According to LDA, a neutral Al antisite on the Zn site (Al(Zn)) in ZnAl (R3̄m, rhombohedral) (50-site supercell) (remark: doubtful: the k-mesh, or the interpolation on it, may be too coarse) has a density of states within about 0.4 eV of the Fermi energy of 0.300 states/eV per atom. According to PBE, a neutral In vacancy (V(In)) (next to 1 Au and 12 In) in AuIn₂ (P4/nmm, tetragonal) (24-site supercell) (remark: doubtful) has a density of states within about 0.4 eV of the Fermi energy of 0.394 states/eV per atom. At the TPSS level, a 2D sheet of chromium tribromide (R3̄, rhombohedral) (2 ML) shows a total magnetic moment per atom of 0.75 μB per atom. At the LDA level, SnGe4SiN8 (Pm) (remark: doubtful: it includes the strain energy of another functional's geometry) shows an E_f of -0.49 eV per atom. At the PBEsol level, Cd incorporated on the Al sublattice (Cd(Al)) in CuZn₂AlSe₄ (I4̄2m, tetragonal) (1 out of 4) (remark: doubtful: it includes the strain energy of another functional's geometry) shows a substitution energy E_sub of 1.48 eV. According to SevenNet-l3i5 (machine-learned potential), MgCuAs (P4/nmm, tetragonal) has an E_f of -0.36 eV per atom. At the PBEsol level, the (101̄1) facet of Li₂SnN₂ (P3̄m1, trigonal) (5.0 Å slab) shows a computed lowest direct bandgap of 1.140 eV. At the PBE+D3(BJ) level, a 2D sheet of cadmium iodide (R3̄m, rhombohedral) (1L) shows a cleavage energy of 0.22 J/m². At the GFN1-xTB (tight binding) level, a 2D sheet of NbWS₄ shows a density of states within about 0.4 eV of the Fermi energy of 0.566 states/eV per atom and an average in-plane Young's modulus of the sheet of 72.18 N/m. At the PBEsol level, the (100) facet of LaMnAs (P4/nmm, tetragonal) (10.0 Å slab) shows a density of states within about 0.2 eV of the Fermi energy of 0.892 states/eV per atom, a spin polarization around the Fermi energy of -22.36 % and a maximum site-projected spin moment of 2.364 μ_B. At the LAK level, a 2D sheet of arsenic tritelluride shows a VBM depth below vacuum of 4.70 eV. According to r2SCAN, a neutral Ge vacancy (site 4 of 7) in Ge7Si5 (P3m1) (48-atom cell) has a mean outward NN displacement Δr around the defect of -0.165 Å and a largest host-atom relaxation distance of 0.202 Å. According to PBEsol, Ge₂Sb₂SeTe₄ (Cm, monoclinic) has an E_f of -0.08 eV per atom. According to MACE-MPA-0 (machine-learned potential), the (110) facet of mercury telluride (F4̄3m, cubic) (9.2 Å slab) has a surface energy γ of 0.10 J/m². According to LDA, the (110) surface of Ni (Fm-3m) (3.7 Å film) has a density of states within about 0.2 eV of the Fermi energy of 2.084 states/eV per atom, a spin polarization around the Fermi energy of -83.26 % and a maximum site-projected spin moment of 0.797 μ_B. At the PBEsol+D3(BJ) level, a neutral Li vacancy in LiOH (P4/nmm) (48-atom cell) shows a cell spin magnetic moment of 1 μ_B and a maximum site-projected spin moment of 0.183 μ_B. At the PBE level, Zn incorporated on the Au sublattice (Zn(Au)) (4-fold site) in tetragonal CsAuCl₃ (1 out of 6) (remark: doubtful) shows a cell spin magnetic moment of 1 μ_B. At the PBE level, the (101) facet of EuCo₂Si₂ (I4/mmm, tetragonal) (3.6 Å slab) shows an average nearest-neighbor distance of 2.353 Å, a slab thickness between the outermost nuclei of 2.959 Å and a shortest interatomic distance of 2.166 Å. According to PBEsol, cesium graphite (P6/mmm, hexagonal) has an atomic volume of 13.9 A^3/atom. At the PBE level, Al substituting for Sn (site 1 of 3) in Sn3Si5 (R3m) (1 in 12) shows a density of states within about 0.4 eV of the Fermi energy of 0.114 states/eV per atom. According to PET-OMAD-S+D3(BJ) (machine-learned potential), roquesite (copper indium sulfide) has an E_f of -0.55 eV per atom. In the lab, it shows a formation enthalpy of -221.7 kJ/mol, or -0.5744 eV/atom. According to PBE+D3, a 2D sheet of Al₃BN₄ has an E_f of -0.79 eV per atom. According to PBE, the (100) facet of lithium manganese arsenate (I4̄, tetragonal) (12.4 Å slab) has a CBM depth below vacuum of 4.58 eV. At the PBEsol level, the (100) facet of RuPb₂ (P4₂/mnm, tetragonal) (10.1 Å slab) shows a density of states within about 0.2 eV of the Fermi energy of 0.704 states/eV per atom. At the PBEsol+D3(BJ) level, a 2D sheet of ordered InSe₀.₅S₀.₅ (P3̄m1, trigonal) (2 ML) shows a VBM depth below vacuum of 5.81 eV. At the PBE level, a sheet of Ge2SSe shows an a of 3.852 Å, a lattice constant b of 4.298 Å and a vertical distance between the top and bottom atoms of 2.495 Å. According to LDA, the (100) facet of HInO₂ (Pmn2₁, orthorhombic) (8.1 Å slab) (remark: doubtful) has a shortest interatomic distance of 1.104 Å. At the r2SCAN+D3(BJ) level, a 2D sheet of 4H-tin disulfide (4 ML) shows a VBM depth below vacuum of 6.92 eV. Experiment gives SnS2 (P-3m1) an ionisation energy of 6.54 eV. According to PBE0@PBE, the (101̄0) facet of wurtzite aluminum nitride (P6₃mc, hexagonal) (13.5 Å slab) has a VBM depth below vacuum of 7.00 eV. When AlN (P63mc) is measured, the ionisation energy is 9.5 eV (air-exposed epitaxial film, unchanged after sputter and anneal, synchrotron ARUPS). According to AM05, Al₆Co₂Ni (P3̄1m, trigonal) has a density of states within about 0.4 eV of the Fermi energy of 0.614 states/eV per atom, a spin polarization around the Fermi energy of -13.76 % and a maximum site-projected spin moment of 0.442 μ_B. According to PBE+D3(BJ), Ta substituting for Ti in TiSnS4 (P2/m) (1 in 4) has an a of 5.649 Å, a lattice constant b of 3.510 Å, a c of 6.290 Å, a ⟨d⟩ from the doped site to its 6 NNs of 2.464 Å and a relative change in mean atomic volume of 1.811 %. According to LDA, the (11-20) surface of AlB3P2As2 (R3m) (8.5 Å film) has a surface energy γ of 1.25 J/m².